With DFT (HSE06), we obtain for iron orthogermanate (Fd-3m) (start: HSE06) a HSE06 band gap before the G0W0 quasiparticle correction of 2.17 eV.
With r2SCAN+U, we obtain for Fe2MoO6 (P63/mmc) a maximum local magnetic moment of 3.82 Bohr magnetons, a spontaneous magnetization of 0.00 T and an energy by which FM order is favored over the best competing order of -197.7 meV per magnetic atom.
With r2SCAN+U, we obtain for rutile nickel(II) fluoride a maximum altermagnetic splitting ΔE_max of 0.45 eV, a mean altermagnetic spin-splitting energy ⟨ΔE⟩ of 0.052 eV and an altermagnetic (AM) stabilisation energy ΔE = min(E_non-AM) − min(EAM) of 4.4 meV per magnetic atom.
With B3LYP, we obtain for In4W8O27 (Cmm2) a ΔHf of -2.13 eV per atom.
With DFT-r2SCAN, we obtain for Fe3H (P4/nmm) a modulus of rigidity of 63 GPa and a Young's modulus of 168 GPa.
With PBEsol+DMFT at 600 K with a fixed double counting, we obtain for V2GeN (P63/mmc) (double counting: fixed, bands: pbesol, kelvin: 600) a DMFT magnetic-ion character of the band-edge states (lesser of the two edge values, 0 if there is no gap or a broad band defines it) of 0.00 %.
Calculations on LaAsS (Pnma) with r2SCAN+rVV10 yield a crystal density of 5.74 g cm⁻³, a ΔE vs. competing phases of -101 meV/atom, a crystal binding energy relative to isolated atoms of 5.38 eV per atom and a D(EF) of 0.00 per eV per atom.
With DFT-r2SCAN, we obtain for a (010) slab of lithium superoxide (Pbca) an E_surf of 0.22 J m-2.
With r2SCAN+rVV10, we obtain for Au2O3Se3S (P1) a computed smallest direct band-gap energy Eg,dir of 0.52 eV.
With r2SCAN+rVV10, we obtain for ZnGaCN3 (Cc) a magnetic moment of 0.00 μB/atom.
With r2SCAN+rVV10, we obtain for a (20-21) slab of BiInO2 (P63/mmc) an E_surf of 1.02 J m-2.
Calculations on ZnCo3S4 (Pmn21) with DFT-r2SCAN yield a bulk modulus of 73 GPa.
Calculations on Th4AuAs3 (R-3m) with the RPA on the bulk modulus (on r2SCAN's orbitals) yield a RPA bulk modulus of 110 GPa.
With DFT-r2SCAN, we obtain for BaNi3Se4 (Pc) a maximum local magnetic moment of 1.14 Bohr magnetons.
With DFT-r2SCAN, we obtain for Ta4Cr5B8 (I4/m) (spin polarisation off) a modulus of rigidity of 196 GPa and a Young's modulus of 482 GPa.
Calculations on NiCu2GeP4 (Cm) with r2SCAN+rVV10 yield a ΔHf of -0.06 eV per atom.
Calculations on the (101) surface of V2P (Pnma) with DFT-r2SCAN yield an E_surf of 2.17 J m-2.
In the lab, CuAlO2 (R-3m) shows a density of 5.104 g/cm³ (rhombohedral, X-ray). Calculations on 3R-cuprous aluminate with r2SCAN+rVV10 yield a crystal density of 5.18 g cm⁻³ and a crystal binding energy relative to isolated atoms of 5.72 eV per atom.
With r2SCAN+rVV10, we obtain for Cu2MoTe5 (P-1) a volume per atom of 26.5 Å³ per atom.
Calculations on Ba2La2NiAs4 (P-6m2) with DFT-r2SCAN yield a crystal density of 5.64 g cm⁻³, a ΔE vs. competing phases of 201 meV/atom, a crystal binding energy relative to isolated atoms of 4.33 eV per atom and a D(EF) of 0.65 per eV per atom.
Experimentally, BiNbO4 (phase not stated) has a density of 7.297 g/cm³ (from XRD lattice parameters). With SCAN, we obtain for bismuth niobate (Cmc21) a crystal density of 5.59 g cm⁻³.
With r2SCAN+U, we obtain for olivine lithium manganese phosphate a computed Eg of 4.30 eV.
Experimentally, Zn2SiO4 (R-3) has a volume of 12.52 Å³/atom (diffraction). With DFT-r2SCAN, we obtain for zinc silicate (P21/c) a volume per atom of 10.6 Å³ per atom.
With r2SCAN+U+rVV10, we obtain for CoNbF6 (R-3) (remark: the magnetic order is undecided) a maximum local magnetic moment of 2.62 Bohr magnetons, a spontaneous magnetization of 0.00 T and an energy by which FM order is favored over the best competing order of -1 meV per magnetic atom.
With DFT-HSE06, we obtain for TaON (Pca21) an E (HSE06) of 356 GPa, a shear modulus (HSE06) of 137 GPa, a HSE06 bulk modulus of 294 GPa and an acoustic impedance of 73.4 MRayl.
Calculations on LiFeSe2 (Cm) with r2SCAN+rVV10 yield a maximum local magnetic moment of 3.49 Bohr magnetons, a spontaneous magnetization of 0.00 T and an energy by which FM order is favored over the best competing order of -393 meV per magnetic atom.
With r2SCAN+U+rVV10, we obtain for Cu2GeO4 (I41/a) a crystal density of 5.42 g cm⁻³ and a ΔE vs. competing phases of 145 meV/atom.
Calculations on Fe3MoO6 (R-3) with r2SCAN+U yield a magnetic moment of 1.20 μB/atom.
Calculations on Cr2FeP3 (Pnma) with DFT-r2SCAN yield a maximum local magnetic moment of 1.92 Bohr magnetons, a spontaneous magnetization of 0.00 T, an unsigned degree of spin polarisation at EF of 0.00 % and an energy by which FM order is favored over the best competing order of -52 meV per magnetic atom.
With optB86b-vdW, we obtain for NaLi3Bi2 (P-3m1) a ΔHf of -0.35 eV per atom.
With r2SCAN+U, we obtain for NaTlRhMo2O3(PO4)3 (P21/m) a crystal density of 4.70 g cm⁻³ and a ΔE vs. competing phases of 39 meV/atom.
Calculations on SrMnAsF (P4/nmm) with r2SCAN+U yield a computed smallest direct band-gap energy Eg,dir of 1.62 eV.